CaCuAl, (100)-oriented slab, roughly 14 angstroms thick, using the ordered phase's crystallographic axes, outermost copper atoms replaced by zinc by PBEsol => calculated band gap 0.00 eV
LiCrGe2O6 (space group C2/c) by rigid-ion Morse (force field) => volume 11.6 Å³/atom; vs measured: LiCrGe2O6 (P21/c): volume = 10.79 Å³/atom (295 K, diffraction)
NaLiTe (space group P-62m), I substituting for Te (next to 6 Li and 3 Na), 1 in 9 by LDA (remark: doubtful) => net spin moment of the cell 0.000 μB, largest spin moment on one atom 0.000 μB
Ta2NbWC2(11-20) surface (space group P3m1), film thickness 9.3 Å by HSE06 => calculated band gap 0.00 eV
InGaS2 (space group P63mc), nanosheet, 3 monolayers by HSE06@PBE => calculated smallest direct gap 1.956 eV
ScVO3(001) surface (space group Pnma), film thickness 5.0 Å by PBEsol => surface energy 1.57 J/m2
SrAg2GaSn (space group Imm2), (010) surface, 4.5 Å film by vdW-DF3-opt2 => work function 3.84 eV
MgGeO3, (110)-oriented slab, ≈8 Å thick, O → Se substitution at the outermost O sites by r²SCAN (remark: doubtful: the gap is so narrow that the bands may be crossed or inverted) => calculated smallest direct gap 0.103 eV
Na2YTlBr6 (space group R3), Co_{Tl}, 1 of 4 replaced by PBEsol => net spin moment of the cell 2 μB, largest spin moment on one atom 1.885 μB
Zr4RuAlC2(11-20) surface (space group P-6m2), film thickness 6.5 Å by r²SCAN => surface energy 1.95 J/m2
AuAlS2(101) surface (space group P42/m), film thickness 16.7 Å by PBEsol => surface energy 0.39 J/m2
Cr3Si-type V3Ni, In_{Ni}, 1 of 8 replaced by HSE12s => density of states within about 0.4 eV of the Fermi level 0.825 states/eV per atom
Ta2WMoSe8 (space group P1) by rVV10 => density of states within about 0.4 eV of the Fermi level 0.545 states/eV per atom
Mg2PbSnTe4 (space group P2/m) by PET-OMAD-S (machine-learned potential) => bulk modulus 45 GPa
Ni3CuAl6 (space group P3m1), Ga substituting for Al (site 1 of 6), 4.17% Ga by r2SCAN+rVV10 => density of states within about 0.4 eV of the Fermi level 0.214 states/eV per atom
NbTi2SnS8 (space group C2), nanosheet, 1 ML by r²SCAN => calculated band gap 0.00 eV